Mo$_{3}$Ni$_{2}$O$_{8}$ (P6$_{3}$mc)
functional: DFT-LDA
remark: doubtful
calculated widest gap near the Fermi level: 0.243 eV
experimental value: band gap 1.7 eV (polar hexagonal A2Mo3O8 (kamiokite type), single crystal, optical transmittance)

orthorhombic BaSiO$_{3}$, Cr$_\text{Si}$ center, 1 in every 8 substituted
functional: hybrid DFT (HSE06)
calculated widest gap near the Fermi level: 3.889 eV
calculated gap between filled and empty levels: 3.889 eV
net spin moment of the cell: 2 μB

AlRhZrMg (F$\bar{4}$3m), Si$_\text{Al}$ center, 1 in every 8 substituted
functional: PBEsol+D3(BJ)-ATM
calculated widest gap near the Fermi level: 0.669 eV
calculated gap between filled and empty levels: 0.000 eV

RhAsS (Pca2$_{1}$), Ir$_\text{Rh}$ center, 1 in every 8 substituted
functional: hybrid DFT (HSE06)
calculated widest gap near the Fermi level: 1.927 eV
calculated gap between filled and empty levels: 1.927 eV
experimental value: undoped RhAsS (phase not stated): band gap 1.2 eV

baddeleyite-type TiO2 (P21/c)
functional: DD-r2SCANH
calculated widest gap near the Fermi level: 4.064 eV
calculated gap between filled and empty levels: 4.064 eV
experimental value: TiO2 (anatase, I41/amd): band gap 3.2 eV (bulk)

ordered Ge$_{0.875}$Si$_{0.125}$ (P$\bar{4}$m2)
functional: DFT (r2SCAN)
calculated widest gap near the Fermi level: 0.487 eV
calculated gap between filled and empty levels: 0.487 eV

Tl2ReBr6 (C2/m), Te substituting for Br (site 1 of 2), 1 in 24
functional: hybrid DFT (HSE06)
remark: not the ground state; doubtful
calculated widest gap near the Fermi level: 0.582 eV
calculated gap between filled and empty levels: 0.582 eV
net spin moment of the cell: 9 μB
largest spin moment on one atom: 2.588 μB

ZrSiC$_{2}$ (P3m1), Nb$_\text{Zr}$ center, 1 in every 9 substituted
functional: WC
calculated widest gap near the Fermi level: 0.726 eV
calculated gap between filled and empty levels: 0.000 eV

ZrPbO$_{3}$ (Imma)
functional: HISS
calculated widest gap near the Fermi level: 3.652 eV
calculated gap between filled and empty levels: 3.652 eV

BaSr7Ti8O24 (Pm-3m), neutral Sr vacancy (site 3 of 3), 40-atom cell
functional: rSCAN
calculated widest gap near the Fermi level: 2.330 eV
calculated gap between filled and empty levels: 0.000 eV

MnZnY$_{2}$O$_{6}$ (C2/m), V$_\text{Zn}^{×}$ center, 40 atoms/cell
functional: HISS
calculated widest gap near the Fermi level: 3.491 eV
calculated gap between filled and empty levels: 0.000 eV
net spin moment of the cell: 10 μB
largest spin moment on one atom: 2.816 μB

Cd4Hg2Se5Te (Cm), neutral Hg vacancy (next to 3 Se and 1 Te), 36-atom cell
functional: hybrid DFT (HSE06)
remark: doubtful: the run may have ended in a false, metastable or unconverged electronic or spin state
calculated widest gap near the Fermi level: 0.957 eV
calculated gap between filled and empty levels: 0.000 eV

scheelite VLuO$_{4}$, Au$_\text{V}$ center, 1 in every 4 substituted
functional: r2SCAN+rVV10
calculated widest gap near the Fermi level: 1.369 eV
calculated gap between filled and empty levels: 1.369 eV
experimental value: undoped VLuO4 (I41/amd): band gap 3.87 eV (luminescence excitation spectra)

MoW$_{3}$S$_{2}$Se$_{4}$Te$_{2}$ (P3m1), Br$_\text{Se}$ center (site 3 of 4), 1 in every 12 substituted
functional: EV93
remark: doubtful
calculated widest gap near the Fermi level: 0.266 eV

LiCsSeO$_{4}$ (F$\bar{4}$3m)
functional: CAM-B3LYP
calculated widest gap near the Fermi level: 9.232 eV
calculated gap between filled and empty levels: 9.232 eV

Ba2Cu2SSe2 (C2/m), neutral Se vacancy, 28-atom cell
functional: hybrid DFT (HSE06)
calculated widest gap near the Fermi level: 1.234 eV
calculated gap between filled and empty levels: 1.234 eV

NbLiO$_{2}$ (P6$_{3}$/mmc), Mn$_\text{Li}$ center, 1 in every 8 substituted
functional: hybrid DFT (HSE06)
calculated widest gap near the Fermi level: 2.082 eV
calculated gap between filled and empty levels: 0.000 eV
net spin moment of the cell: 4 μB
largest spin moment on one atom: 4.332 μB

ReK$_{3}$C$_{4}$N$_{4}$O$_{2}$ (P$\bar{1}$), V$_\text{C}^{×}$ center (site 2 of 2), 28 atoms/cell
functional: DD-r2SCANH
calculated widest gap near the Fermi level: 6.246 eV
calculated gap between filled and empty levels: 6.246 eV

alpha-TeO$_{2}$, P$_\text{O}$ center, doped with 12.5% phosphorus
functional: r2SCAN+rVV10
calculated widest gap near the Fermi level: 1.013 eV
calculated gap between filled and empty levels: 0.000 eV
experimental value: undoped TeO2 (α, P41212): optical gap 3.75 eV

beta-NaFeO2-type MgSiN$_{2}$
functional: TPSS
calculated widest gap near the Fermi level: 4.167 eV
calculated gap between filled and empty levels: 4.167 eV
experimental value: band gap 5.6 eV (X-ray emission and absorption)

BiCu$_{2}$YO$_{2}$Se$_{2}$ (P4mm), Ti$_\text{Y}$ center, 1 in every 4 substituted
functional: hybrid DFT (HSE06)
calculated widest gap near the Fermi level: 1.302 eV
calculated gap between filled and empty levels: 1.302 eV
net spin moment of the cell: 1 μB
largest spin moment on one atom: 0.839 μB

BaSe$_{3}$ (Pc), V$_\text{Se}^{×}$ center (site 2 of 3), 32 atoms/cell
functional: evGW0@r2SCAN
calculated widest gap near the Fermi level: 1.847 eV
calculated gap between filled and empty levels: 1.847 eV
experimental value: undoped BaSe3 (P-421m): band gap 1.6 eV (powder, optical absorption edge)

titanite-type CaGe$_{2}$O$_{5}$ (C2/c), Zn$_\text{Ca}$ center, 1 in every 4 substituted
functional: hybrid DFT (HSE06)
calculated widest gap near the Fermi level: 4.358 eV
calculated gap between filled and empty levels: 4.358 eV

HPbSeBr (C2/m)
functional: DD-r2SCANH
calculated widest gap near the Fermi level: 2.861 eV
calculated gap between filled and empty levels: 2.861 eV